{"compound": "LuCo3B2", "space_group": "P6/mmm", "lab value": "a = 4.959, c = 3.035 Å (diffraction)", "method": "r2SCAN+D3", "a [Å]": 4.949, "lattice constant c [Å]": 2.922}
{"compound": "cubic TaC", "lab value": "a = 4.454 Å (NaCl type, powder, 300 K, X-ray diffraction)", "method": "r2SCAN+D3", "a [Å]": 4.448}
{"compound": "L10 FePt", "space_group": "P4/mmm", "lab value": "a = 2.722, c = 3.7 Å (diffraction)", "method": "rev-vdW-DF2", "a [Å]": 2.738, "lattice constant c [Å]": 3.652}
{"compound": "AlB2-type HoB2", "lab value": "a = 3.281, c = 3.813 Å (AlB2 type, polycrystal, X-ray diffraction)", "method": "rVV10", "a [Å]": 3.287, "lattice constant c [Å]": 3.863}